According to PBEsol, defect stannite zinc thiogallate has an enthalpy of formation of -0.76 eV per atom.
According to HSE06, NbWTiC3 in Amm2 has an enthalpy of formation of -0.16 eV per atom.
According to PBEsol, LaYSc2Au4Al4 in C2/m has an enthalpy of formation of -0.78 eV per atom.
At the vdW-DF-C09 level, BaSnS3 in R-3c shows an enthalpy of formation of -1.33 eV per atom.
According to AM05, CaHgSe2 in R-3m has an enthalpy of formation of -1.11 eV per atom.
According to r2SCAN, HgPb3S2Te2 in Cm has an enthalpy of formation of -0.37 eV per atom.
At the rSCAN level, Mg2TiCd in P4/mmm (remark: not the ground state) shows an enthalpy of formation of 0.00 eV per atom.
According to PBEsol+D3(BJ), In2AlP2As in I-4m2 (remark: doubtful: it includes the strain energy of another functional's geometry) has an enthalpy of formation of -0.24 eV per atom.
According to PBEsol, Na2HfSO6 in R-3 has an enthalpy of formation of -1.96 eV per atom.
According to HSE06, ZrGaTl2 in I4/mmm has an enthalpy of formation of -0.09 eV per atom.
At the LDA level, ordered KNa0.5Li0.5Se in P-4m2 shows an enthalpy of formation of -1.18 eV per atom.
According to PET-OMat-S (machine-learned potential), lithium azide in C2/m has an enthalpy of formation of -0.23 eV per atom. Experiment gives LiN3 (C2/m) a formation enthalpy of 2.6 kcal/mol, or 0.0282 eV/atom (298 K).
According to optB86b-vdW, thortveitite (scandium disilicate) in C2/m (remark: doubtful: it includes the strain energy of another functional's geometry) has an enthalpy of formation of -3.37 eV per atom.
At the PBEsol level, ordered Cd0.4Zn0.6S0.4Se0.6 in R3m shows an enthalpy of formation of -0.65 eV per atom.
According to LDA, Ir2CuAl in P4mm (remark: doubtful: it includes the strain energy of another functional's geometry) has an enthalpy of formation of -0.19 eV per atom.
According to PET-OMat-S (machine-learned potential), AgCu2Sn2 in P-6m2 has an enthalpy of formation of 0.18 eV per atom.
According to SCAN, hafnium silicate in P6_3mc (remark: doubtful: it includes the strain energy of another functional's geometry) has an enthalpy of formation of -3.33 eV per atom. In the lab, HfSiO4 (hafnon (zircon structure), I41/amd) shows a formation enthalpy of -2050.6 kJ/mol (298 K, drop solution calorimetry).
At the SevenNet-l3i5 (machine-learned potential) level, K2RuBr6 in Fm-3m shows an enthalpy of formation of -1.05 eV per atom.
According to PBEsol, Nb2VS3 in R32 has an enthalpy of formation of -1.05 eV per atom.
According to HSE06, CuAu-ordered copper indium sulfide has an enthalpy of formation of -0.64 eV per atom. In the lab, CuInS2 (I-42d) shows a formation enthalpy of -222 kJ/mol (give or take 0.034, from 902 to 1,110 K, by Knudsen-cell mass spectrometry).
According to MS-PBEl, Zr2TaIn in P4/mmm has an enthalpy of formation of -0.17 eV per atom.
According to r²SCAN+SOC, Mo3TiC2Ge2 in P3m1 has an enthalpy of formation of -0.33 eV per atom.
At the PBEsol level, Fr2K3I2Br3 in C2/m shows an enthalpy of formation of -1.72 eV per atom.
According to MACE-MPA-0 (machine-learned potential), VTiSi2C4 in P3m1 has an enthalpy of formation of -0.11 eV per atom.